{"compound": "Ca₆Mg₂N", "space_group": "Fm-3m, no. 225", "system": "neutral N vacancy (VN), calculated in a cell of 36 atoms", "method": "r²SCAN", "average displacement of first-nearest-neighbor atoms away from the defect site [Å]": 0.209, "largest displacement magnitude among host-lattice atoms [Å]": 0.209}
{"compound": "Ag2CdP2S6", "space_group": "C2/c", "method": "HSE06+D3", "calculated lowest direct bandgap [eV]": 2.995, "orientationally averaged effective hole mass (harmonic average) [m_0]": 1.103, "measured": "band gap = 2.49 eV (298 K, diffuse reflectance)"}
{"compound": "PtNi2", "space_group": "Cmcm", "method": "HSE06", "net spin moment [μB per atom]": 0.7}
{"compound": "Cd₂Zn₄S₃Se₃", "space_group": "Cm, no. 8", "method": "WC", "orientationally averaged effective hole mass (harmonic average) [m_0]": 0.249}
{"compound": "NiCuTe(001)", "space_group": "P4/nmm, no. 129", "system": "11.5 Å thick film", "method": "r²SCAN", "N(E) within ~0.2 eV of EF [states/eV per atom]": 0.600}
{"compound": "BeZn3Se4", "space_group": "R3m", "system": "Sb substituting for Se (site 4 of 4), 1 in 16", "method": "r²SCAN", "remark": "doubtful: the moment doesn't fit the electron count, so bands are partly filled on this k-mesh", "net magnetic moment of the simulation cell (spin only) [μ_B]": 0.778, "largest local magnetic moment (spin contribution) [μ_B]": 0.160}
{"compound": "ScNb2Si2", "space_group": "P4/mbm", "system": "neutral Nb vacancy, 30-atom cell", "method": "r²SCAN", "N(E) within ~0.4 eV of EF [states/eV per atom]": 0.564}
{"compound": "MnCo₃Se₄", "space_group": "P-43m, no. 215", "system": "neutral Mn antisite on the Co site (MnCo), 32 atoms per supercell, pure elements as reference", "method": "PBEsol", "energy of formation [eV]": 0.2}
{"compound": "InGa₆AlSb₈", "space_group": "P1, no. 1", "system": "neutral Ga vacancy (VGa) (site 5 of 6), 32 atoms per supercell, pure elements as reference", "method": "WC", "remark": "doubtful: it includes the strain energy of another functional's geometry", "energy of formation [eV]": 2.0}
{"compound": "Mg₅PdIn", "space_group": "P4/mmm, no. 123", "system": "Cd substitutional on In (CdIn), 1 out of 4", "method": "optB86b-vdW", "remark": "doubtful: it includes the strain energy of another functional's geometry", "substitution energy E_sub [eV]": 0.2}
{"compound": "MgScGa", "system": "slab cut parallel to the (110) plane, thickness ≈ 9 Å", "method": "HSE12", "conduction band minimum below the vacuum level [eV]": 3.7}
{"compound": "Ti₄AlN₃", "space_group": "P6₃/mmc, no. 194", "system": "Br substitutional on N (BrN) (site 2 of 2), 16.7% Br substitution", "method": "HSE06", "calculated energy gap between occupied and unoccupied states [eV]": 0.000}